{"formula": "orthorhombic Gd2Cu3Ga5", "sg": "Ibam, No. 72", "xc": "PBE+U", "volume [Å³ per atom]": 17.9}
{"formula": "trigonal Sn7Si5", "sg": "P3m1, No. 156", "case": "under an applied pressure of 0.5 GPa", "xc": "PBEsol", "volume [Å³ per atom]": 27.7}
{"formula": "orthorhombic MgZnO2", "sg": "Ima2, No. 46", "xc": "LDA", "volume [Å³ per atom]": 12.0}
{"formula": "cubic PbZrO3", "sg": "Pm-3m", "xc": "LAK", "volume [Å³ per atom]": 14.7, "experiment": "PbZrO3 (Pbam): volume 14.25 Å³/atom (300 K, diffraction)"}
{"formula": "trigonal ZrTaTe4", "sg": "P-3m1, No. 164", "case": "-0.75% strain applied along the [11-20] axis", "xc": "rev-vdW-DF2", "volume [Å³ per atom]": 27.9}
{"formula": "orthorhombic AsTaF8", "sg": "Cmmm, No. 65", "xc": "PET-MAD-S 1.6+D3(BJ) (machine-learned potential)", "volume [Å³ per atom]": 14.1}
{"formula": "rhombohedral CdZnSn2O6", "sg": "R3, No. 146", "case": "under biaxial strain of -1.5% in the (10-10) plane", "xc": "PBEsol", "volume [Å³ per atom]": 12.0}
{"formula": "MgIn2GeO6", "sg": "P-6m2", "case": "at 4 GPa", "xc": "PET-OMAD-S+D3(BJ) (machine-learned potential)", "volume [Å³ per atom]": 11.4}
{"formula": "orthorhombic VTaO4", "sg": "Cmmm, No. 65", "case": "under an applied pressure of 10 GPa", "xc": "PBEsol", "volume [Å³ per atom]": 10.5}
{"formula": "InNbC2", "sg": "P63mc", "case": "-1.5% biaxial strain in the (0001) plane", "xc": "PET-MAD-S 1.6+D3(BJ) (machine-learned potential)", "volume [Å³ per atom]": 15.1}
{"formula": "orthorhombic Al4AsPSb2", "sg": "Pmm2, No. 25", "case": "Pm ordered phase, 62% dissimilar pairs", "xc": "PET-OMat-S (machine-learned potential)", "volume [Å³ per atom]": 26.0}
{"formula": "rhombohedral GaB4N3P2", "sg": "R3m, No. 160", "xc": "PET-MAD-S 1.6 (machine-learned potential)", "volume [Å³ per atom]": 9.4}
{"formula": "HfZr5Ti4Si6", "sg": "Amm2", "case": "+3% biaxial strain in the (001) plane", "xc": "PBE", "volume [Å³ per atom]": 18.3}
{"formula": "tetragonal Pb2ZrSnO6", "sg": "P4/mmm, No. 123", "xc": "PBEsol", "volume [Å³ per atom]": 13.9}
{"formula": "orthorhombic CoFe", "sg": "Cmmm, No. 65", "case": "+1.5% strain applied along the [100] axis", "xc": "PBEsol", "volume [Å³ per atom]": 11.1, "experiment": "unstrained CoFe (Pm-3m): volume 11.66 Å³/atom (diffraction)"}
{"formula": "cubic Si7C", "sg": "P-43m, No. 215", "case": "+2% strain applied along the [001] axis", "xc": "GFN1-xTB (tight binding)", "volume [Å³ per atom]": 19.0}